[MACE-MPA-0 (machine-learned potential)] NaPbLaBr6 (P3): volume = 29.7 Å³ per atom
[PBEsol] Cu3Mg (Pm-3m): volume = 12.9 Å³ per atom
[r²SCAN] Mn3FeCo2Ni6 (Pmm2), -2% biaxial strain in the (001) plane (remark: doubtful: it relaxed to a cell whose proportions differ from the given one's by over 8%): volume = 11.2 Å³ per atom
[GAM] In2ZnSiO4 (C2/m): volume = 12.8 Å³ per atom
[PET-OMat-S (machine-learned potential)] Sb2GaP2As (Immm), pressurized to 10 GPa: volume = 19.2 Å³ per atom
[r²SCAN] ZnInAsSe (R3m), (0001) biaxial strain, ε = +4.5%: volume = 27.5 Å³ per atom
[Tersoff (force field)] Ge5Si2 (R3m), pressurized to 6 GPa: volume = 20.5 Å³ per atom
[MACE-MPA-0+D3(BJ) (machine-learned potential)] C6H9BrN2S2 (C2/c): volume = 11.7 Å³ per atom [experimental value: volume = 11.80 Å³/atom (291 K, diffraction)]
[SevenNet-0 (machine-learned potential)] YZrTiNi9 (R3m): volume = 13.4 Å³ per atom
[MACE-MPA-0 (machine-learned potential)] Sn2STe (P4/mmm): volume = 29.1 Å³ per atom
[PBEsol] Li7Al (P-1): volume = 18.0 Å³ per atom
[PET-MAD-S 1.6 (machine-learned potential)] Cd5HgSSe5 (P3m1): volume = 28.4 Å³ per atom